Calculated properties

MACE-MPA-0 (machine-learned potential) gives Cu<sub>3</sub>BeO<sub>4</sub> in No. 8 a wavenumber of the lowest-lying optical phonon at the Brillouin zone centre (negative if imaginary) of 59.86 cm-1.
Experimentally, unstrained SnO (tP4, P4/nmm) has a density of 6.45 g/cm³. PBE+D3(BJ) gives SnO in Pmn21 (+1% uniaxial strain along [001]) an a-axis length of 3.342 Å, a unit-cell edge length b of 5.701 Å, a mass per unit volume of 5.942 g cm⁻³, an average nearest-neighbor distance of 2.148 Å, a shortest O–X distance (X in the first shell) of 2.148 Å and a longest O bond length in the first coordination shell of 2.160 Å.
GW (G0W0@PBE) predicts that TiHf<sub>2</sub>SiO<sub>8</sub> in No. 119 (+2.4% [110] uniaxial strain) has a calculated smallest direct gap of 6.133 eV.
PBE+D3(BJ) gives SnPtS2Se2 in Pm (at 8 GPa) a wavenumber of the lowest-lying optical phonon at the Brillouin zone centre (negative if imaginary) of 99.78 cm-1.
RPBE predicts that Ca<sub>3</sub>CTe in No. 221 has a mean atomic volume of 26.3 Å3/atom.
WC gives CsCl-type ZnLa a mean density of states in a window of roughly ±0.2 eV centred on E<sub>F</sub> of 0.996 states/eV per atom and an average band velocity magnitude at E<sub>F</sub> of 4.455 10⁵ m/s.
MACE-MPA-0+D3(BJ) (machine-learned potential) predicts that LiAsBr<sub>4</sub> in No. 12 (remark: without LO-TO splitting) has a highest phonon wavenumber at q = 0 (without LO–TO splitting) of 296 cm-1.
In experiments on unstrained Mn2Y2O7 (Fd-3m), the volume is 11.06 Å³/atom (298 K, diffraction). GGA-PBEsol predicts that pyrochlore Mn<sub>2</sub>Y<sub>2</sub>O<sub>7</sub> (under biaxial strain of -0.75% in the (001) plane) has a mean atomic volume of 10.8 Å3/atom.
CHGNet 0.3.0 (machine-learned potential) gives InZn<sub>8</sub>Y<sub>2</sub>Na in No. 25 (+1.6% [001] uniaxial strain) an elastic strain energy of 0.439 meV atom⁻¹ and a tension-positive uniaxial stress of 0.448 GPa.
AM05 predicts that WHfN<sub>2</sub> in No. 164 (remark: doubtful: it includes the strain energy of another functional's geometry) has a heat of formation of -0.88 eV/atom.
In experiments on Ga2CaS4 (P21/c), the volume is 22.55 Å³/atom (270 K, diffraction). PET-OMAD-S (machine-learned potential) gives Ga<sub>2</sub>CaS<sub>4</sub> in No. 66 a mean atomic volume of 21.4 Å3/atom.
DFT-LDA predicts that Co2Ni2Cu4Al7 in P3m1 (-3.6% biaxial strain in the (0001) plane) has a net magnetic moment μ of 0.18 μB per atom.
PBE+D3(BJ) predicts that TiHf<sub>2</sub>Se<sub>6</sub> in No. 148 has an a-axis length of 6.314 Å, a c of 18.00 Å, a mass per unit volume of 7.042 g cm⁻³, an average nearest-neighbor distance of 2.596 Å, a shortest Ti–X distance (X in the first shell) of 2.580 Å and a longest Ti bond length in the first coordination shell of 2.580 Å.
GGA-PBEsol gives ordered Si<sub>0.5</sub>Ge<sub>0.5</sub> in No. 156 a mean atomic volume of 21.5 Å3/atom.
rev-vdW-DF2 gives SnCd3Se2Te2 in P4mm (+0.8% uniaxial strain along [110]) an a-axis length of 4.238 Å, a c of 11.91 Å, a mass per unit volume of 6.749 g cm⁻³, an average nearest-neighbor distance of 2.883 Å, a shortest Se–X distance (X in the first shell) of 2.824 Å and a longest Se bond length in the first coordination shell of 3.012 Å.
DFT-LDA gives NiCoGe<sub>2</sub> in No. 31 a mean density of states in a window of roughly ±0.2 eV centred on E<sub>F</sub> of 0.367 states/eV per atom.
PET-OMat-S (machine-learned potential) predicts that GeSc<sub>2</sub>TeS<sub>3</sub> in No. 44 (under biaxial strain of +3.6% in the (001) plane) has a mean atomic volume of 24.5 Å3/atom.
r²SCAN predicts that ordered HgS<sub>0.2</sub>Se<sub>0.6</sub>Te<sub>0.2</sub> in No. 44 has a mass per unit volume of 7.759 g cm⁻³, an average nearest-neighbor distance of 2.670 Å, an a-axis length of 4.408 Å, a unit-cell edge length b of 4.408 Å, a c of 30.83 Å and a mean bond length between the Hg site and its 4 nearest neighbours of 2.691 Å.
MACE-MPA-0+D3(BJ) (machine-learned potential) predicts that ordered Hf<sub>0.25</sub>Zr<sub>0.75</sub>O<sub>2</sub> in No. 8 has a heat of formation of -3.54 eV/atom.
GGA-PBE predicts that SnCSi<sub>2</sub>O<sub>8</sub> in No. 5 has a heat of formation of -1.88 eV/atom.
Experiment gives InP (F-43m) a Poisson's ratio of 0.36, a microindentation hardness of 4.1 GPa, a longitudinal speed of sound of 5.13 km/s and a transverse speed of sound of 3.1 km/s. Experiment gives InP (zincblende, F-43m) a Debye temperature of 321 K (0 K). MACE-MPA-0+D3(BJ) (machine-learned potential) gives wurtzite InP in P63mc a C<sub>44</sub> of 25.90 GPa, a Poisson's ratio (Voigt–Reuss–Hill average) of 0.320, an empirically estimated Vickers hardness of 4.221 GPa, a v<sub>L</sub> (polycrystal) of 4.752 km/s, an isotropic aggregate V<sub>S</sub> of 2.445 km/s and a Θ<sub>D</sub> (elastic) of 275.6 K.
r²SCAN predicts that GaLuO3 in R32 has a conduction-band effective mass of 0.32 m_e.
PET-OMat-S (machine-learned potential) gives Ni<sub>3</sub>CoSi<sub>2</sub> in No. 164 a wavenumber of the lowest-lying optical phonon at the Brillouin zone centre (negative if imaginary) of 138.0 cm-1.
PET-MAD-S 1.6 (machine-learned potential) gives Nb<sub>3</sub>CN<sub>2</sub> in No. 12 a B<sub>0</sub> of 258 GPa.